Simulation summary

compound  space group  system  experiment  method  remark  result
face-centered cubic rhodium metal  -  -  volume 13.75 Å³/atom (diffraction)  MEAM (force field)  -  V/N 13.7 Å³/atom
SiO2  C2  neutral O vacancy (site 1 of 5), 24-atom cell, O-rich  -  PBE  doubtful: it includes the strain energy of another functional's geometry  formation enthalpy 5.21 eV
TaWS4  P-6m2  P_S (next to 3 Ta), under +1% of biaxial strain in the (0001) plane, 25% P  -  PBE  doubtful: the average over energy may be far from the value at the Fermi level itself, and can even change the other way  near-Fermi-level density of states (DOS, window half-width ≈ 0.4 eV) 0.409 states/eV per atom
HfTi3  Imm2  (100) surface, 6.0 Å film  -  revPBE  -  vacuum work function 2.46 eV
ordered Mg0.5Zn0.5O  P3m1  -  Mg0.5Zn0.5O (alloy, P63mc): band gap 4.5 eV (film)  GLLB-SC  -  calculated direct band gap 3.874 eV
ordered In0.5Al0.5N (11-20) surface  R3m  8.3 Å film  -  PBEsol  -  surface energy 1.57 J/m²
tetragonal tungsten(VI) oxide (100) surface  P4/ncc  10.5 Å film  WO3 (P21/c): electron affinity 6.4 eV  PBE  -  CBM depth below vacuum 7.21 eV
SrCu2As2  I4/mmm  As_Cu[0], 25-atom cell  -  PBEsol  -  near-Fermi-level density of states (DOS, window half-width ≈ 0.4 eV) 0.326 states/eV per atom
LiRuGa2  Fm-3m  -  -  PET-OMAD-S (machine-learned potential)  -  heat of formation -0.34 eV per atom
half-Heusler lithium zinc nitride (110) surface  -  10.4 Å film  bulk LiZnN (F-43m): band gap 1.98 eV (photoacoustic spectroscopy)  HSE06@PBE  -  calculated direct band gap 1.502 eV
V5S4 (110) surface  I4/m  12.5 Å film  -  PBEsol  -  surface energy 1.08 J/m²
lithium indium telluride  P3m1  -  LiInTe2 (chalcopyrite, I-42d): band gap 1.46 eV  PBE+D3(BJ)  -  calculated VBM–CBM gap 0.00 eV
vacancy-ordered double perovskite cesium tin(IV) chloride  Fm-3m  Sr_Cs, 1 in 8  -  SevenNet-0 (machine-learned potential)  -  substitutional energy -1.61 eV
GeBiSbTe4  -  neutral Ge vacancy in a sheet, 28-atom cell  -  PBE  -  calculated largest gap near E_F 0.420 eV; calculated energy gap between occupied and unoccupied states 0.000 eV
ordered PbS0.5Se0.5 (10-10) surface  R-3m  3.7 Å film  -  PBEsol  -  IP 4.37 eV
BiBr3  C2/m  sheet, 2 layers  -  LDA  -  CBM depth below vacuum 4.29 eV